Calculations on Sn2RuTaO6 in Fm-3m with GGA-PBEsol yield a net spin moment of 0.09 Bohr magnetons per atom.
With GGA-PBEsol, we obtain for Fe2RuPd in #123 (remark: not the ground state) a net spin moment of 1.19 Bohr magnetons per atom.
Calculations on CsCl-type CuZr (+3% biaxial strain in the (111) plane) with GGA-PBE (remark: doubtful) yield a net spin moment of 0.23 Bohr magnetons per atom.
With PW91, we obtain for Mn2CoNiSb2 in #160 (at 6 GPa) a net spin moment of 1.17 Bohr magnetons per atom.
With GGA-PBE, we obtain for PtNi6Al in #123 a net spin moment of 0.27 Bohr magnetons per atom.
With PBE+U, we obtain for Rb2CoGe2O6 in #20 a net spin moment of 0.27 Bohr magnetons per atom.
With GGA-PBE, we obtain for Fe3Si in #221 a net spin moment of 1.59 Bohr magnetons per atom. Experimentally, Fe3Si (Fm-3m) has a saturation moment per atom of 1.2 μB (saturation magnetization).
With LDA, we obtain for Pt5Ni3 in #35 (+1% biaxial strain in the (100) plane) a net spin moment of 0.40 Bohr magnetons per atom.
Calculations on MnFe3 in #123 with LDA yield a net spin moment of 1.79 Bohr magnetons per atom.
Calculations on La2MnFeO6 in R-3 with GGA-PBE (remark: not the ground state) yield a net spin moment of 0.10 Bohr magnetons per atom.
With r²SCAN, we obtain for guyanaite (HCrO2) in #31 (remark: not the ground state) a net spin moment of 0.75 Bohr magnetons per atom.
With GGA-PBEsol, we obtain for CuScCr2Se6 in R3 (on the lattice of CuAlCr2Se6) a net spin moment of 0.45 Bohr magnetons per atom.